- La3In4Ge2 (space group C2/m): DFT (LDA) energy of formation -0.62 eV per atom
- ordered TiS0.2Se1.8 (space group P3m1): rVV10 elastic constant C33 43.84 GPa, elastic constant C44 13.36 GPa, Poisson's ratio (Hill average) 0.251
- Sc2FeCo (space group P4/mmm): DFT-PBEsol orbital moment of the most magnetic element 0.050 μB
- Ti4Ru5Al (space group P4/mmm): SevenNet-l3i5 (machine-learned potential) lowest optical phonon at the zone centre (negative if imaginary) 58.52 cm⁻¹
- UFeGa (space group P-62m), +2.4% uniaxial strain along [0001]: DFT-PBEsol density of states within about 0.2 eV of the Fermi level 1.700 states/eV per atom, spin polarisation near the Fermi level 31.02 %, largest spin moment on one atom 0.806 μB, energy relative to the unstrained cell 4.036 meV/atom, uniaxial stress, positive in tension 3.175 GPa
- ordered CdSe0.6Te0.4 (space group C2/m), at 1.5 GPa: LAK calculated band gap 0.00 eV [experiment: CdSe0.6Te0.4 (hexagonal, P63mc): band gap 1.55 eV (film, optical absorption)]
- MgCd4STe4 (space group I-4m2): SevenNet-l3i5 (machine-learned potential) volume 33.7 Å³ per atom
- La2AgPtGa4Al8 (space group I4/mmm): PET-OMat-S (machine-learned potential) lowest optical phonon at the zone centre (negative if imaginary) 54.73 cm⁻¹